First-principles data

Within DFT-PBEsol, SrMnPtAs<sub>2</sub> in F222, No. 22 is found to have a density of 8.187 g/cm³, a mean distance to the nearest neighbour of 2.646 Å, a lattice constant a of 5.821 Å, a lattice constant b of 5.830 Å, a lattice constant c of 11.65 Å and a mean distance from the Pt site to its 4 nearest neighbours of 2.487 Å.

In the lab, Sb (P63/mmc) shows a = 3.33, c = 5.23 Å (diffraction). In the lab, Sb (A7, R-3m) shows a density of 6.62 g/cm³. Within DFT-PBEsol, Sb in P6<sub>3</sub>/mmc, No. 194 is found to have a density of 7.749 g/cm³, a mean distance to the nearest neighbour of 3.260 Å, a lattice constant a of 3.403 Å, a lattice constant c of 5.203 Å and a mean distance from the Sb site to its 12 nearest neighbours of 3.332 Å.

Within DFT-HSE06, MgSnSb<sub>2</sub>O<sub>8</sub> in C2/m, No. 12 is found to have a density of 5.200 g/cm³, a mean distance to the nearest neighbour of 1.892 Å, a lattice constant a of 8.807 Å, a lattice constant b of 5.705 Å, a lattice constant c of 6.543 Å and a β of the conventional cell of 91.32 °.

Within DFT-r2SCAN, C<sub>13</sub>P<sub>2</sub> in R-3m, No. 166 is found to have a density of 3.383 g/cm³, a mean distance to the nearest neighbour of 1.561 Å, a lattice constant a of 5.258 Å, a lattice constant c of 13.41 Å and a mean distance from the C site to its first shell of neighbours of 1.930 Å.

MoRu<sub>4</sub>Ge<sub>3</sub> in I4/mmm, No. 139 was studied in DFT-r2SCAN, where its density equals 10.61 g/cm³, its mean distance to the nearest neighbour equals 2.616 Å, its lattice constant a equals 4.274 Å, its lattice constant c equals 12.31 Å and its mean distance from the Mo site to its 8 nearest neighbours equals 2.657 Å.

HfCr<sub>2</sub>AlC<sub>2</sub> in P6<sub>3</sub>/mmc, No. 194 was studied in DFT-r2SCAN, where its density equals 7.491 g/cm³, its mean distance to the nearest neighbour equals 2.182 Å, its lattice constant a equals 3.070 Å, its lattice constant c equals 18.12 Å and its mean distance from the Hf site to its 6 nearest neighbours equals 2.294 Å.

Within DFT-r2SCAN, Ag₂HgGeO₄ in Ama2 is found to have a density of 7.490 g/cm³, a mean distance to the nearest neighbour of 1.948 Å, a lattice constant a of 7.123 Å, a lattice constant b of 7.260 Å and a lattice constant c of 9.483 Å.

BaYCuS<sub>2</sub>Te in Cmcm, No. 63 was studied in DFT-PBEsol, where its density equals 5.057 g/cm³, its mean distance to the nearest neighbour equals 2.567 Å, its lattice constant a equals 4.051 Å, its lattice constant b equals 14.36 Å, its lattice constant c equals 10.87 Å and its mean distance from the Y site to its 10 nearest neighbours equals 3.064 Å.